Computed values

crystal  space group  system  experiment  method  remark  result
ZnAlLi2  F-43m, cubic  periodic 1/1 multilayer  -  PBEsol  -  bulk modulus B_0 50 GPa
NbVCN  Pmm2, orthorhombic  fixed TaNbCN cell  -  PBEsol  -  electronic DOS in a window of about ±0.2 eV centered on the Fermi energy 0.792 states/eV per atom; mean Fermi speed 2.439 10⁵ m/s; Drude ħω_p (rms average over x, y and z) 3.876 eV; bulk resistivity × MFP, directional mean 9.685 10⁻¹⁶ Ω m²
Ga3P2As  I-4m2  -  -  PBE  -  mean atomic volume 22.2 Å^3/atom
ThCr2Si2-type Co2LaSi2  -  -  volume = 16.27 Å³/atom (diffraction)  LDA  -  mean atomic volume 15.2 Å^3/atom
defect chalcopyrite Ga2CdTe4  -  -  highest zone-centre phonon = 234 cm⁻¹ (Raman scattering)  PBEsol  without LO-TO splitting  highest optical phonon frequency at Γ 215 cm^-1
hexagonal ZnS  -  under 5 GPa  ZnS (P63mc) at ambient pressure: volume = 19.81 Å³/atom (diffraction)  PET-OMAD-S (machine-learned potential)  -  mean atomic volume 18.2 Å^3/atom
CsCl-type PtSc  -  -  -  WC  -  electronic DOS in a window of about ±0.2 eV centered on the Fermi energy 0.587 states/eV per atom; mean Fermi speed 7.650 10⁵ m/s
VZrTiC2  R3m, rhombohedral  -  -  PBEsol  -  bulk modulus B_0 166 GPa
Ag2CuRu  P3m1  on the lattice of Ag2CuAl  -  PBEsol  -  average nearest-neighbor distance 2.642 Å; average distance from the Ru site to its 12 nearest neighbors 2.755 Å
AlAs  -  -  volume = 22.67 Å³/atom (diffraction)  PET-OMAD-S+D3(BJ) (machine-learned potential)  -  mean atomic volume 22.2 Å^3/atom
AlMoNbTi  F-43m, cubic  -  -  PBEsol  -  bulk modulus B_0 176 GPa
RuWAlC  P-6m2, hexagonal  -  -  PET-MAD-S 1.6 (machine-learned potential)  -  bulk modulus B_0 243 GPa